DFT results

Q: What does DFT-r2SCAN give for an As_C center (site 3 of 5) in 15R-silicon carbide (1 out of 20)?
A: The theoretical widest gap near the Fermi level is 0.742 eV and the theoretical gap between filled and empty levels is 0.000 eV.
Measurements on undoped SiC (15R, R3m) find a band gap of 3.0 eV (indirect).

Task: estimate the r2SCAN+D3(BJ) result for a freestanding sheet of BiSbSeTe2 (space group P2/m, No. 10) (layer count 3).
Answer: theoretical band gap 0.55 eV

Task: estimate the revPBE+D3(BJ) result for β-germanium nitride.
Answer: theoretical smallest direct gap 2.166 eV

Task: estimate the r2SCAN+D3(BJ) result for a freestanding sheet of TiSn2S6 (space group C2/m, No. 12) (layer count 2).
Answer: cleavage energy 0.32 J/m²

Q: What does revPBE+D3(BJ) give for a sheet of Cd2ZnCl6 (space group C2/m) (2 layers)?
A: The ionization potential is 7.81 eV.

Q: What does DFT-PBE give for a Ge_Co^0 center (4-fold site) in Ti4Co7Ge6 (space group Im-3m, No. 229) (34-atom supercell, elemental reference states) (remark: doubtful: it includes the strain energy of another functional's geometry)?
A: The defect formation energy is 2.00 eV.

Q: What does PBE+SOC give for GaSc2SbSeTe5 (space group Pm, No. 6) (remark: doubtful: it includes the strain energy of another functional's geometry)?
A: The energy of formation is -0.72 eV per atom.

Task: estimate the r2SCAN+D3(BJ) result for TaSnS4 (space group P-3m1).
Answer: density of states within about 0.4 eV of the Fermi level 0.279 states/eV per atom

Q: What does PET-OMat-S (machine-learned potential) give for Li2BaGa2 (space group I4/mmm, No. 139)?
A: The energy of formation is -0.29 eV per atom.

Task: estimate the AM05 result for a thin film exposing the (001) face of WMo2Si6 (thickness ≈ 10 Å, indexed as {100} in the underlying tetragonal cell, Ti substituted for the outermost Mo).
Answer: theoretical band gap 0.00 eV

Task: estimate the PET-OMAD-S (machine-learned potential) result for a P_Ge center (site 1 of 5) in Ge5Si9 (space group R3m, No. 160) (1 out of 15).
Answer: substitution energy 0.16 eV

Q: What does r2SCAN+rVV10 give for Cu3Sn (space group Pmmn, No. 59)?
A: The density of states within about 0.4 eV of the Fermi level is 0.262 states/eV per atom.

Task: estimate the DFT-r2SCAN result for a (100)-oriented surface of MoGeSi (space group I4mm, No. 107) (thickness t = 11.5 Å).
Answer: theoretical band gap 0.00 eV

Task: estimate the DFT-PBE result for a (100)-oriented surface of alpha-ThSi2-type lanthanum disilicide (thickness t = 4.3 Å) (remark: doubtful).
Answer: density of states within about 0.2 eV of the Fermi level 0.308 states/eV per atom

Q: What does WC give for a (110)-oriented surface of gallium phosphide (thickness t = 21.1 Å)?
A: The ionization potential is 5.32 eV.
As measured, the (110) surface of GaP (F-43m) has an ionisation energy of 5.95 eV ((110) face).

Task: estimate the DFT (LDA) result for a Si_N center in silver nitrite (space group Imm2, No. 44) (1 out of 8) (remark: doubtful: it includes the strain energy of another functional's geometry).
Answer: substitution energy -2.16 eV